Computed values

formula, space group, system, observed, functional, remark, result
SrH2, "Fm-3m, no. 225", -, -, PBE+D3(BJ), -, highest zone-centre vibration of the computed cell 1021 cm⁻¹
InSbSeTe2, R3m, "sheet, 3 layers", -, PBE+D3(BJ), "doubtful: the k-mesh, or the interpolation on it, may be too coarse", work function 5.35 eV
gray antimony (Sb), -, "(0001) slab, film thickness 14.7 Å", "Sb (rhombohedral, R-3m): work function = 4.55 eV", DFT (LDA), "doubtful: the k-mesh, or the interpolation on it, may be too coarse", work function 4.45 eV
(11-20)-oriented Mg2Zn2S3Se surface, "P3m1, no. 156", film thickness 9.8 Å, -, DFT-PBEsol, -, electron affinity 3.45 eV
GeSi11, "C2, no. 5", -, -, DFT-PBE, -, lattice constant a 12.29 Å; lattice constant b 5.492 Å; lattice constant c 7.782 Å
(100)-oriented D023 ZrAl3 surface, "I4/mmm, no. 139", film thickness 10.0 Å, -, DFT-PBE, doubtful: it includes the strain energy of another functional's geometry, surface energy 1.66 J/m2
W3MoS6Se2, Cm, "sheet, 2 layers", -, PBE+D3(BJ), -, cleavage energy 0.58 J/m2
ZrTi3O8, C222, -, -, rigid-ion Morse (force field), -, bulk modulus 190 GPa
KCo2SbAs, "I4mm, no. 107", -, -, DFT-PBEsol, -, density of states within about 0.2 eV of the Fermi level 0.445 states/eV per atom
Al3N2P, "Imm2, no. 44", -, -, DFT-PBE, -, elastic Debye temperature 738.1 K
InGaAlSb3, P3m1, -, -, PET-OMAD-S+D3(BJ) (machine-learned potential), -, bulk modulus 52 GPa
Li2AgSb, Cmcm, "(100) surface, 8.1 Å film", -, PBE+D3(BJ), -, calculated band gap 0.46 eV
Ta2MoCN2, Amm2, "(010) surface, 9.1 Å film", -, DFT-PBEsol, -, work function 4.45 eV
(001)-oriented Ge-I surface, -, 5.8 Å film with H-terminated surfaces, -, DFT-HSE06, -, calculated band gap 2.53 eV
Ga2AlAsSb2, Imm2, "(100) surface, 4.3 Å film", -, DFT-PBE, -, mean distance to the nearest neighbour 2.548 Å; distance between the film's outermost nuclei 3.687 Å; shortest distance between two atoms 2.418 Å
(010)-oriented WMn2B4 surface, "Immm, no. 71", film thickness 4.6 Å, -, DFT-r2SCAN, -, density of states within about 0.2 eV of the Fermi level 0.507 states/eV per atom; spin polarisation near the Fermi level 30.09 %; largest spin moment on one atom 2.943 μB
InGa2Se3, -, sheet, -, PET-OMAD-S (machine-learned potential), -, energy of formation -0.50 eV/atom
InAlSe3, R3c, -, -, PW91, doubtful: the gap is so narrow that the bands may be inverted, hole mass (harmonic mean over directions) 0.524 m_e
Ag3Au2CuSn6, "R-3, no. 148", -, -, DFT-PBEsol, doubtful: the cell and its end members may not have kept one structure, energy of mixing from Au5CuSn6 and Ag5CuSn6 in the R-3 structure -15.19 meV/atom
Ti4Fe8SnC3, "Pm-3m, no. 221", -, -, DFT-r2SCAN, doubtful: the cell and its end members may not have kept one structure, energy of mixing from TiFe2Sn and TiFe2C in the Fm-3m structure 140.9 meV/atom
WTaSi4, Cmmm, "(100) surface, 9.2 Å film", -, DFT (LDA), doubtful: it includes the strain energy of another functional's geometry, surface energy 2.57 J/m2
CuPt-ordered InGaSb2, R3m, "(11-20) surface, 11.4 Å film", -, PW91, doubtful: it includes the strain energy of another functional's geometry, surface energy 0.38 J/m2
rock-salt RbF, -, -, volume = 22.43 Å³/atom (diffraction), DFT-PBE, -, volume 23.7 Å³/atom
β-TaNO, P21/c, "(001) surface, 10.3 Å film", -, DFT-r2SCAN, -, electron affinity 4.98 eV
KCrAs2S7, C2, -, -, DFT-PBEsol, -, largest spin moment on one atom 2.680 μB
(100)-oriented SnSi2Ge3 surface, "I-4m2, no. 119", 4.0 Å film with H-terminated surfaces, -, DFT-PBE, -, calculated band gap 1.53 eV
Ag4Bi4Se7S, R3m, "neutral Ag interstitial, 32-atom cell, from the pure elements", -, PET-MAD-S 1.6 (machine-learned potential), -, defect formation energy 0.84 eV
(010)-oriented WSiC2 surface, "Pmn21, no. 31", film thickness 19.9 Å, -, DFT-PBEsol, "doubtful: the cells may differ in a second way, such as a distortion that only some of them made, so their differences needn't come from the stated change", surface energy 2.98 J/m2
Mg, Fm-3m, -, -, revTPSS, "doubtful: the k-mesh, or the interpolation on it, may be too coarse", density of states within about 0.4 eV of the Fermi level 0.458 states/eV per atom
ZrSSe, P3m1, "sheet, 2 layers", "bulk ZrSSe (alloy, P-3m1): band gap = 1.32 eV (optical absorption)", rSCAN, -, calculated band gap 0.80 eV
Mg2Ag4SiGeTe8, "C2, no. 5", -, -, DFT-PBEsol, -, density 5.436 g/cm³; mean distance to the nearest neighbour 2.641 Å; lattice constant a 8.893 Å; lattice constant b 12.36 Å; lattice constant c 8.899 Å; β of the conventional cell 90.01 °
WMoS2Te2, "P3m1, no. 156", "neutral molybdenum-on-tungsten antisite defect (MoW), 24-atom host supercell, chemical potentials taken from the elemental phases", -, DFT (LDA), doubtful: it includes the strain energy of another functional's geometry, defect formation energy -0.45 eV